compound, symmetry, case, observed, functional, remark, result
Cd10Se8TeS, "C222, #21", -, -, Stillinger-Weber (force field), -, "VRH shear modulus G 30.55 GPa; E_VRH 76.89 GPa; ω_max(Γ) of the simulation cell 344.8 cm⁻¹; mixing enthalpy with respect to I-4m2 Cd5Se4Te and I-4m2 Cd5Se4S 0.912 meV/atom; isotropic Poisson ratio (VRH) 0.258; speed of sound (longitudinal, polycrystalline) 4.061 km s⁻¹"
Mn2Al5, P4/mbm, "(100) surface, 8.8 Å film", -, DFT (PBEsol), -, density of electronic states g(E) within roughly 0.2 eV on either side of the Fermi level 0.571 states/eV per atom; spin polarization around the Fermi energy -26.38 %; largest local magnetic moment (spin contribution) 2.836 μB
Zn6Te3S2Se, P-4m2, -, -, Stillinger-Weber (force field), -, elastic stiffness coefficient c44 37.56 GPa; ω_max(Γ) of the simulation cell 419.9 cm⁻¹; mixing enthalpy with respect to P-4m2 Zn6S5Se and P-4m2 Zn6Te5Se 29.63 meV/atom
2H-MoS2, P63/mmc, "I substituting for S, 25% I", -, PBE+D3(BJ), -, unit-cell parameter a 3.222 angstrom; cell parameter along the c axis 12.75 angstrom; mean distance between the dopant and its 3 nearest neighbours 2.839 angstrom; volume change per atom 10.72 %
NiPdGe2, "Pmn21, #31", -, -, PW91, doubtful: it includes the strain energy of another functional's geometry, formation energy -0.27 eV/atom
NaGe3P3, "Pmc21, #26", -, "a = 3.628, b = 8.407, c = 10.332 Å (93 K, diffraction, on the paper's own axes)", DFT (LDA), -, unit-cell parameter a 3.596 angstrom; unit cell dimension b 8.173 angstrom; cell parameter along the c axis 10.19 angstrom
AlGa4P5, -, "(100) thin film, ~9 Å slab cut parallel to {310} of the cubic parent structure, with B occupying the outermost Ga sites", -, RPBE+D3+SOC, -, ionization potential (IP) 5.44 eV
GeC (germanium carbide), "P63/mmc, #194", "two-dimensional (2D) nanosheet, layer count 1", -, rev-vdW-DF2, -, electron affinity χ 2.98 eV
SiGe3C4, "P-43m, #215", -, -, DFT (PBE), -, "VRH shear modulus G 156.0 GPa; E_VRH 364.0 GPa; mixing enthalpy with respect to F-43m SiC and F-43m GeC 6.058 meV/atom; isotropic Poisson ratio (VRH) 0.167; empirically estimated Vickers hardness 23.55 GPa; speed of sound (longitudinal, polycrystalline) 8.668 km s⁻¹"
HfSSe, "P-3m1, #164", "neutral V_Se, calculated in a cell of 24 atoms", -, PBE+D3(BJ), "doubtful: the moment doesn't fit the electron count, so bands are partly filled on this k-mesh", calculated E_LUMO − E_HOMO 0.000 eV; calculated maximum bandgap in the neighbourhood of the Fermi energy 0.202 eV
ZnGeCSe, R3m, -, -, vdW-DF2, -, calculated E_g 0.00 eV
LaYSi2O7, "C2, #5", -, -, DFT (LDA), -, unit-cell parameter a 7.028 angstrom; unit cell dimension b 9.041 angstrom; cell parameter along the c axis 4.695 angstrom; D_calc 4.486 g cm⁻³; avg. NN distance r_NN 1.747 angstrom; mean La–neighbor distance (6 nearest neighbors) 2.400 angstrom
BiGaMg4, "R-3m, #166", "Zn_Mg (10-fold site), 1 in every 16 substituted", -, PET-OMat-S (machine-learned potential), -, substitution energy 0.23 eV
CrPS4 (chromium thiophosphate), "C2/m, #12", "two-dimensional (2D) nanosheet, N = 2 layers", -, hybrid DFT (HSE06), -, ionization potential (IP) 6.63 eV
HfWO4, -, "(010) film, about 10 Å thick ({110} on the underlying tetragonal axes)", -, DFT (PBE), -, unit-cell parameter a 3.062 angstrom; unit cell dimension b 6.820 angstrom; avg. NN distance r_NN 1.998 angstrom; out-of-plane distance between the outermost atoms 9.528 angstrom
ScGaBi2O6, R3, -, -, MACE-MPA-0 (machine-learned potential), -, "VRH shear modulus G 40.86 GPa; E_VRH 106.7 GPa; ω_max(Γ) of the simulation cell 617.9 cm⁻¹; mixing enthalpy with respect to R3c ScBiO3 and R3c GaBiO3 4.479 meV/atom; isotropic Poisson ratio (VRH) 0.305; speed of sound (longitudinal, polycrystalline) 4.337 km s⁻¹"
Ti4N4SO, Cm, -, -, DFT (r2SCAN), doubtful: the cell and its end members may not have kept one structure, mixing enthalpy with respect to Cmc21 Ti2N2O and Cmc21 Ti2N2S 1.194 meV/atom
GaIn3Se3S, "P3m1, #156", "Zn_Ga, 1 in every 4 substituted", -, PBE+D3(BJ), "doubtful: the moment doesn't fit the electron count, so bands are partly filled on this k-mesh", net spin magnetic moment per cell 0.555 μB; largest local magnetic moment (spin contribution) 0.029 μB
tetragonal LaOBiS2, -, "two-dimensional (2D) nanosheet, N = 2 layers", "LaOBiS2 (P4/nmm): optical gap = 1.0 eV (from a Tauc plot that assumes a direct transition, at an unstated temperature, by diffuse reflectance, on a powder)", PBE+D3(BJ), -, calculated E_g^dir 0.680 eV
ZnCr2O4 (zinc chromite), "I41/amd, #141", "neutral V_Cr, calculated in a cell of 28 atoms", -, DFT (r2SCAN), -, net spin magnetic moment per cell 2 μB; largest local magnetic moment (spin contribution) 2.409 μB
antimonselite (antimony selenide), -, "Si_Sb (5-fold site), 6.25% Si doping", undoped Sb2Se3 (Pnma): band gap = 1.2 eV (300 K), HSE06@PBE, doubtful, calculated maximum bandgap in the neighbourhood of the Fermi energy 0.519 eV
AlFeLa2O6, "R-3, #148", "neutral Fe_La, calculated in a cell of 40 atoms", -, r²SCAN+rVV10, not the ground state, net spin magnetic moment per cell 25 μB; largest local magnetic moment (spin contribution) 3.968 μB
Bi2Ca, "Cmcm, #63", "(001) face, 11.3-Å-thick slab", -, PBE+D3(BJ), -, density of electronic states g(E) within roughly 0.2 eV on either side of the Fermi level 0.609 states/eV per atom
AuAg2Ca3PSb2, "Pm, #6", -, -, DFT (r2SCAN), -, formation energy -0.84 eV/atom
Pb2STe, "R-3m, #166", "(11-20) face, 8.7-Å-thick slab", -, hybrid DFT (HSE06), -, calculated E_g 1.65 eV
Mg2SiO4, Fd-3m, "neutral Mg vacancy, 56-atom cell, from the pure elements", -, PET-OMat-S (machine-learned potential), -, formation enthalpy 7.75 eV
SnTiPb2O6, "Fm-3m, #225", -, -, DFT (PBE), -, volume per atom 13.3 A^3/atom
NiCoFe2, "P4/mmm, #123", "(110) face, 3.4-Å-thick slab", -, EAM (force field), -, surface energy γ 1.79 J/m²
Ti2HfN3, "I4/mmm, #139", "(110) face, 8.7-Å-thick slab", -, DFT (PBEsol), -, avg. NN distance r_NN 2.060 angstrom; slab thickness between the outermost nuclei 6.656 angstrom; minimum interatomic distance 2.001 angstrom
GaAlSb2, C2/m, "neutral Al vacancy, 32-atom cell", -, DFT (r2SCAN), -, density of electronic states g(E) within roughly 0.4 eV on either side of the Fermi level 0.358 states/eV per atom
GaAlN2, "R-3m, #166", "Ge_Ga, 25% Ge doping", -, DFT (r2SCAN), -, unit-cell parameter a 2.942 angstrom; cell parameter along the c axis 14.47 angstrom; mean distance between the dopant and its 6 nearest neighbours 2.137 angstrom; volume change per atom 2.603 %
fcc gold, -, "(111) face, 14.2-Å-thick slab", "work function = 5.3 eV (single crystal, (111) face)", PBE+D4, -, vacuum work function 5.27 eV